Simulation summary

Be1 Ge1 Li5 Si1 in P-6m2
functional: r2SCAN
atomic volume: 15.1 Å³ per atom

zircon ThGeO4
functional: r2SCAN
atomic volume: 14.4 Å³ per atom
expt.: volume 14.24 Å³/atom (diffraction)

Al1 K1 S2 in I-42d
functional: r2SCAN
atomic volume: 25.0 Å³ per atom

In2 Sn17 in P1
functional: r2SCAN+rVV10
atomic volume: 36.1 Å³ per atom